Simulation summary

AgHg<sub>2</sub>InS<sub>4</sub> [I-42m], neutral interstitial oxygen (O<sub>i</sub>), 32 atoms/cell by HSE06 => calculated widest gap near the Fermi level 1.056 eV, calculated gap between filled and empty levels 1.056 eV
CdZn3Se4 [P-4m2] by evGW0@PBEsol => calculated widest gap near the Fermi level 1.844 eV, calculated gap between filled and empty levels 1.844 eV; vs expt.: CdZn3Se4 (alloy, F-43m): band gap 2.46 eV (film, 15 K, photoluminescence)
YAgW2O8 [C2/m] by WC => calculated widest gap near the Fermi level 2.857 eV, calculated gap between filled and empty levels 2.857 eV
ZrP<sub>2</sub>O<sub>6</sub>F<sub>2</sub>, sheet by r2SCAN => calculated widest gap near the Fermi level 4.862 eV, calculated gap between filled and empty levels 4.862 eV
chalcopyrite AgGaTe<sub>2</sub>, lutetium atom occupying a silver lattice site (Lu<sub>Ag</sub>), on 1 of 8 sublattice sites by r2SCAN => calculated widest gap near the Fermi level 0.710 eV, calculated gap between filled and empty levels 0.000 eV; vs expt.: undoped AgGaTe2 (chalcopyrite, I-42d): band gap 1.32 eV (direct)
Mg<sub>6</sub>NiO<sub>8</sub> [Fm-3m] by DD-RSH-CAM (remark: doubtful) => calculated widest gap near the Fermi level 5.157 eV
BeTe [F-43m], sulfur atom occupying a tellurium lattice site (S<sub>Te</sub>), 6.25% S substitution by DSH => calculated widest gap near the Fermi level 2.901 eV, calculated gap between filled and empty levels 2.901 eV; vs expt.: undoped BeTe (F-43m): band gap 2.8 eV (indirect)
InAl<sub>7</sub>N<sub>8</sub> [Cm], neutral aluminum monovacancy (V<sub>Al</sub>) (site 1 of 5), 32 atoms/cell by revPBE0 (remark: doubtful: the moment doesn't fit the electron count, so bands are partly filled on this k-mesh) => calculated widest gap near the Fermi level 1.618 eV, calculated gap between filled and empty levels 0.000 eV, net spin moment of the cell 1.5 μB, largest spin moment on one atom 0.543 μB